* Ca2SSe (#123): optB88-vdW volume 24.7 Å³ per atom
* Ru2O3 (#167): SCAN+rVV10 volume 10.4 Å³ per atom
* Ba2Mn2FeCoP4 (C222), at 3 GPa: PBEsol volume 16.9 Å³ per atom
* PS2 (C2/m): PBEsol+D3(BJ) volume 17.0 Å³ per atom
* InGaY4Sb6 (Cm): MACE-MPA-0 (machine-learned potential) volume 35.6 Å³ per atom
* Cu2Ge3O8 (#12): SOGGA (remark: not the ground state) volume 10.3 Å³ per atom
* Ca2HfZrAs4 (#10): PET-OMat-S (machine-learned potential) volume 23.1 Å³ per atom
* Dy2CuAu (#225): PBEsol+U volume 21.4 Å³ per atom
* Al3InSb4 (P-43m): LAK volume 32.3 Å³ per atom
* SrYAl4 (#216), +1% biaxial strain parallel to (110): PBEsol volume 21.5 Å³ per atom
* Al3InP3As (#25): optB88-vdW volume 22.7 Å³ per atom
* LaMg (#74): PET-MAD-S 1.6 (machine-learned potential) volume 30.9 Å³ per atom [expt.: LaMg (Pm-3m): volume = 31.17 Å³/atom (diffraction)]
* Sc4O4IBr3 (Cm): r2SCAN+D3(BJ)-ATM volume 20.7 Å³ per atom
* YCuAs (#194): LDA volume 17.8 Å³ per atom
* Mg2LaCu (F-43m): PBEsol volume 22.0 Å³ per atom
* SnSi9 (Imm2): GFN1-xTB (tight binding) volume 22.7 Å³ per atom